Formula  Space group  Case  Method  Remark  Calculated band gap [eV]  measured
tetragonal FeSi2  -  -2.4% (001) biaxial strain  HISS  -  0.00  unstrained FeSi2 (β, orthorhombic, Cmce): band gap = 0.87 eV (298 K, direct)
Ti2MgO4  Fd-3m, #227  +2% axial strain along [001] at fixed cross-section  DFT-HSE06  -  0.00  -
VB3  R-3m, #166  -  rSCAN  -  0.00  -
PNO  P32, #145  -  DFT-HSE06  -  7.17  -
Ga2Ir2YMg  P-3m1, #164  -  DFT-r2SCAN  -  0.00  -
Sn2Si3C3  Pm, #6  +0.5% (100) biaxial strain  DFT-HSE06  -  0.00  -
WV4Zr  F-43m, #216  pressurized to 9 GPa  DFT-PBEsol  -  0.00  -
Ga3NP2  C222  -  TM  -  0.22  -
Ag4CaP2  Cmmm, #65  pressurized to 5 GPa  SOGGA  -  0.00  -
antifluorite Li2S  -  -  DFT-HSE06  -  4.33  -
Nb6SbAl  Pm-3, #200  same cell size and shape as Nb6WAl  WC  -  0.00  -
NiAu2CuSn2  Immm  at 4 GPa  rev-vdW-DF2  -  0.00  -
SnCoLa3  Pm-3m, #221  -0.8% (111) biaxial strain  DFT-r2SCAN  -  0.00  -
Hf3Ge3N8  R-3m, #166  -  DFT-HSE06  -  2.49  -
PbAuCs2F6  Fm-3m, #225  -  DFT-HSE06  -  0.00  -
Sr2PbSnO6  P21/c  -  DFT-HSE06  -  2.38  -
NbO  Pm-3m, #221  pressurized to 5 GPa  r2SCAN+D3(BJ)  -  0.00  NbO (NaCl type, Pm-3m) at ambient pressure: band gap = 0 eV (a metal, no gap)
Al3NiRu2  P4/mmm, #123  -  HSE12s  -  0.00  -
Ta4W2Ti3  P-3m1  -  rev-vdW-DF2  -  0.00  -
cristobalite-type GeO2  P41212, #92  +1.5% strain applied along the [100] axis  HISS  -  6.81  unstrained GeO2 (rutile, P42/mnm): band gap = 4.68 eV (10 K, optical absorption)
PtAg2F6  R-3, #148  sheared by +2.25% between the [1-100] and [0001] axes  DFT-HSE06  doubtful: it relaxed to a cell whose proportions differ from the given one's by over 8%  4.32  -
Al2SeSBr2  P-1, #2  same cell size and shape as Al2SeSCl2  HSE06+D3  -  4.28  -
Ba2Rh2Si3Ge3  C2  -2.25% uniaxial strain along [001], other dimensions held  DFT-HSE06  -  0.00  -
MgCa2Se3  P-3m1, #164  same cell size and shape as Ca2MgS3  DFT-HSE06  -  2.76  -